At the r2SCAN+rVV10 level, Ba3FeS5 (P-6) shows a largest atomic moment of 3.65 μB and a magnetisation of 0.00 T. At the r²SCAN level, the cobalt hydride Co₅H (P3̄m1) shows a largest atomic moment of 1.99 μB, a magnetisation of 1.84 T, a size of the spin polarisation at Fermi level of 72 % and a lead of parallel spins over the best other order of 24 meV per magnetic atom. At the r2SCAN+U level, the sodium nickel manganese chloride Na₂NiMn₄Cl₁₃ (C2/m) (remark: the magnetic order is undecided) shows a largest atomic moment of 4.41 μB, a magnetisation of 0.52 T and a lead of parallel spins over the best other order of 0.0 meV per magnetic atom. According to r²SCAN, Ag₂RuSbO₆ (C2) has a largest atomic moment of 1.46 μB, a magnetisation of 0.00 T and a lead of parallel spins over the best other order of -45.8 meV per magnetic atom. At the GGA-PBE level, the La-Co compound LaCo₂ (P6/mmm) shows a largest atomic moment of 0.94 μB, a magnetisation of 0.00 T, a size of the spin polarisation at Fermi level of 0.0 % and a lead of parallel spins over the best other order of -3 meV per magnetic atom. At the r2SCAN+U level, the iron rhodium oxide FeRhO₃ (P6₃/mmc) shows a largest atomic moment of 3.72 μB, a magnetisation of 0.00 T and a lead of parallel spins over the best other order of -262 meV per magnetic atom. According to r²SCAN, the potassium cobalt oxide KCo₃O₆ (P3̄1m) has a largest atomic moment of 0.80 μB, a magnetisation of 0.00 T and a lead of parallel spins over the best other order of -24 meV per magnetic atom. According to r²SCAN, Sc2Rh5PdB2 (P4/mmm) has a largest atomic moment of 0.19 μB, a magnetisation of 0.05 T, a size of the spin polarisation at Fermi level of 40 % and a lead of parallel spins over the best other order of 1 meV per magnetic atom. According to r²SCAN, the Zr-Ni-Be compound ZrNiBe₂ (R3̄m) has a largest atomic moment of 0.29 μB, a magnetisation of 0.09 T, a size of the spin polarisation at Fermi level of 20 % and a lead of parallel spins over the best other order of 1 meV per magnetic atom. At the GGA-PBE level, the Fe-Sn compound Fe₂Sn (Fd3̄m) shows a largest atomic moment of 2.22 μB, a magnetisation of 1.14 T, a size of the spin polarisation at Fermi level of 39 % and a lead of parallel spins over the best other order of 71.3 meV per magnetic atom. At the r²SCAN level, the cobalt manganese iron oxide CoMn₂Fe₃O₈ (P1̄) shows a largest atomic moment of 3.81 μB, a magnetisation of 0.55 T, a size of the spin polarisation at Fermi level of 93 % and a lead of parallel spins over the best other order of -266 meV per magnetic atom. At the GGA-PBE level, NbV2Co3Sb3 (Imm2) shows a largest atomic moment of 1.44 μB, a magnetisation of 0.23 T, a size of the spin polarisation at Fermi level of 100 % and a lead of parallel spins over the best other order of 37 meV per magnetic atom. According to r²SCAN, AcCmIn₂Po₄ (I4̄m2) has a largest atomic moment of 6.93 μB, a magnetisation of 0.00 T and a lead of parallel spins over the best other order of -9 meV per magnetic atom. At the r²SCAN level, the lanthanum vanadium arsenide La₃VAs₅ (P6₃/mcm) shows a largest atomic moment of 1.62 μB, a magnetisation of 0.08 T, a size of the spin polarisation at Fermi level of 51 % and a lead of parallel spins over the best other order of 10 meV per magnetic atom. According to r²SCAN, the La-Gd-Ni-Au compound LaGdNiAu (Amm2) has a largest atomic moment of 7.19 μB, a magnetisation of 0.93 T, a size of the spin polarisation at Fermi level of 8 % and a lead of parallel spins over the best other order of 12 meV per magnetic atom. According to r2SCAN+rVV10, RbMn2AlO6 (Cmcm) (remark: the magnetic order is undecided) has a largest atomic moment of 2.55 μB, a magnetisation of 0.50 T and a lead of parallel spins over the best other order of 0.0 meV per magnetic atom. Measurements on FeTaO4 (P42/mnm) find an ordered moment of 2.96 μB (for Fe, 77 K). At the GGA-PBE level, the iron tantalum oxide FeTaO₄ (P2/c) shows a largest atomic moment of 3.73 μB, a magnetisation of 0.00 T and a lead of parallel spins over the best other order of -57 meV per magnetic atom. According to r²SCAN, the manganese iron selenide MnFe₂Se₄ (P222) has a largest atomic moment of 4.12 μB and a magnetisation of 0.00 T. According to r²SCAN, the potassium thallium iron oxide K₂TlFe₃O₆ (P1) has a largest atomic moment of 3.56 μB, a magnetisation of 0.00 T and a lead of parallel spins over the best other order of -372 meV per magnetic atom. According to r2SCAN+U, the manganese technetium fluoride MnTcF₆ (Fm3̄m) (remark: the magnetic order is undecided) has a largest atomic moment of 4.24 μB, a magnetisation of 0.00 T and a lead of parallel spins over the best other order of -3 meV per magnetic atom. At the r2SCAN+rVV10 level, the yttrium bromide YBr (P2₁/m) shows a largest atomic moment of 0.13 μB, a magnetisation of 0.06 T, a size of the spin polarisation at Fermi level of 52 % and a lead of parallel spins over the best other order of 15 meV per magnetic atom. According to r2SCAN+rVV10, the Gd-In compound Gd₂In (P6₃/mmc) has a largest atomic moment of 7.52 μB, a magnetisation of 2.10 T, a size of the spin polarisation at Fermi level of 37 % and a lead of parallel spins over the best other order of 7 meV per magnetic atom. In experiments on LaTiO3 (orthorhombic perovskite, GdFeO3-type, Pnma), the ordered moment is 0.57 μB (for Ti, neutron powder diffraction). In experiments on LaTiO3 (phase not stated), the saturation moment per atom is 0.0014 μB (polycrystal, 4.2 K, weak ferromagnet, approximate value). According to r²SCAN, LaTiO3 (Imma) has a largest atomic moment of 0.62 μB, a magnetisation of 0.19 T, a size of the spin polarisation at Fermi level of 97 % and a lead of parallel spins over the best other order of 6.6 meV per magnetic atom. At the GGA-PBE level, the barium neodymium molybdenum oxide BaNdMo₂O₆ (P4/mmm) (remark: 4f moments left out) shows a largest atomic moment of 0.76 μB, a magnetisation of 0.00 T, a size of the spin polarisation at Fermi level of 0.0 % and a lead of parallel spins over the best other order of -84 meV per magnetic atom. At the r2SCAN+U level, the lithium iron oxide Li₂FeO₃ (C2/m) shows a largest atomic moment of 3.24 μB, a magnetisation of 0.00 T and a lead of parallel spins over the best other order of -59 meV per magnetic atom. At the r2SCAN+U level, CrAsO3 (R-3) shows a largest atomic moment of 2.38 μB, a magnetisation of 0.00 T and a lead of parallel spins over the best other order of -106 meV per magnetic atom. When RbFeCl3 (P63/mmc) is measured, the ordered moment is 2 μB (for Fe, 1.6 K, neutron powder diffraction). At the r2SCAN+U+rVV10 level, the rubidium iron chloride RbFeCl₃ (C2/c) shows a largest atomic moment of 3.59 μB, a magnetisation of 0.00 T and a lead of parallel spins over the best other order of -1 meV per magnetic atom. According to r²SCAN, the titanium cobalt antimonide Ti₆CoSb (Pm3̄) has a largest atomic moment of 1.30 μB, a magnetisation of 0.09 T, a size of the spin polarisation at Fermi level of 19 % and a lead of parallel spins over the best other order of 10 meV per magnetic atom. According to r²SCAN, the silver manganese iron selenide AgMn₂FeSe₄ (Pmn2₁) has a largest atomic moment of 4.19 μB, a magnetisation of 0.30 T and a lead of parallel spins over the best other order of -284 meV per magnetic atom. At the GGA-PBE level, double perovskite La₂MnTiO₆ shows a largest atomic moment of 3.98 μB, a magnetisation of 0.00 T and a lead of parallel spins over the best other order of -15 meV per magnetic atom. In the lab, CsVI3 (P63/mmc) shows an ordered moment of 1.6 μB (CsNiCl3 type, for V, extrapolated to 0 K). At the GGA-PBE level, the cesium vanadium iodide CsVI₃ (P6₃/mmc) shows a largest atomic moment of 2.52 μB, a magnetisation of 0.00 T and a lead of parallel spins over the best other order of -100 meV per magnetic atom. According to r2SCAN+rVV10, TiNiSi-type MnNiGe has a largest atomic moment of 3.47 μB, a magnetisation of 0.98 T, a size of the spin polarisation at Fermi level of 15 % and a lead of parallel spins over the best other order of 17 meV per magnetic atom.